Simulation summary

In the lab, unstrained SZn (sphalerite, F-43m) shows a band gap of 3.7 eV (0 K). Within DFT-HSE06, zinc-blende SZn (F-43m) (-1% biaxial strain in the (111) plane) is found to have a calculated smallest direct gap of 2.960 eV.

ZrS2 (P21/c) (+1.6% biaxial strain in the (010) plane) was studied in PBE0@PBE, where its calculated smallest direct gap equals 2.635 eV.

Li2NbS6Ta (R3) was studied in HSE06@PBE, where its calculated smallest direct gap equals 1.787 eV.

AlAs2Ga (P3m1) (-0.8% biaxial strain in the (0001) plane) was studied in DFT-PBEsol, where its calculated smallest direct gap equals 0.786 eV.

Within DFT (LDA), GeS6SiSn (Cc) (at 1 GPa) is found to have a calculated smallest direct gap of 1.724 eV.

Within PBE0@PBE, AgTe2Y (P-421m) (-1% uniaxial strain along [110]) is found to have a calculated smallest direct gap of 2.290 eV.

MoSeTe (P-6m2) (-2% biaxial strain in the (0001) plane) was studied in GW (G₀W₀@PBE) (remark: doubtful), where its calculated smallest direct gap equals 1.059 eV.

In the lab, unstrained Ge2SSe (alloy, Pnma) shows a smallest direct gap of 1.38 eV (polarised absorption and photoreflectance). Within HSE06@PBE, Ge2SSe (P21/m) (+3% shear strain between [100] and [010]) (remark: doubtful: the step to a band edge, which was taken from another method's bands, may not hold here) is found to have a calculated smallest direct gap of 1.635 eV.

AsAu3ClCs (P3m1) (on the lattice of CsAu3PCl) was studied in HSE06@PBE, where its calculated smallest direct gap equals 1.215 eV.

Measurements on unstrained CSi (cubic, F-43m) find a smallest direct gap of 6.0 eV (300 K). 3C-CSi (F-43m) (-2% biaxial strain in the (111) plane) was studied in DFT-HSE06, where its calculated smallest direct gap equals 5.704 eV.

MgZnSn2O6 (R3) (+3.6% biaxial strain in the (0001) plane) was studied in HSE06@PBE, where its calculated smallest direct gap equals 3.292 eV.

Within DFT-PBEsol, HfTiO4 (P-4m2) (on the lattice of HfZrO4) is found to have a calculated smallest direct gap of 2.198 eV.

CSn (P63mc) was studied in HSE06@PBE, where its calculated smallest direct gap equals 1.479 eV.

tetragonal O3PbTi (P4mm) was studied in PBE0, where its calculated smallest direct gap equals 4.615 eV.

BrCl3Tl4 (Pmmm) was studied in HSE06@PBE, where its calculated smallest direct gap equals 2.066 eV.

AlBGa2P4 (P3m1) was studied in DFT-r2SCAN, where its calculated smallest direct gap equals 0.914 eV.